## Ni-Rh-Zn compound NiRh5Zn6 (space group Immm, orthorhombic)
r2SCAN results
atomic volume: 13.1 Å³ per atom

## AgSb2Te4 (space group R-3m, rhombohedral)
r2SCAN+rVV10 results
atomic volume: 29.9 Å³ per atom

## C6ON2S4F (space group Cmc2_1, orthorhombic)
r2SCAN+rVV10 results
atomic volume: 13.7 Å³ per atom
experimental value: volume = 14.19 Å³/atom (293 K, diffraction)

## calcium nickel arsenide CaNi4As2 (space group P4_2/mnm, tetragonal)
r2SCAN results
atomic volume: 13.9 Å³ per atom

## TeBr (space group C2/m, monoclinic)
rev-vdW-DF2 results
atomic volume: 32.9 Å³ per atom

## calcium yttrium oxide CaY2O4 (space group Pnma, orthorhombic)
r2SCAN results
atomic volume: 13.8 Å³ per atom

## calcium silver fluoride CaAgF5 (space group P-1, triclinic)
r2SCAN results
atomic volume: 15.7 Å³ per atom

## TiGeSi (space group Cmcm, orthorhombic)
r2SCAN results
atomic volume: 15.2 Å³ per atom